How well do first-principles methods describe C12H12N6O8 (P21/c)?

Volume. Calculations give 9.21 Å³/atom with r²SCAN+rVV10. In the lab it is 9.86 Å³/atom (293 K, diffraction).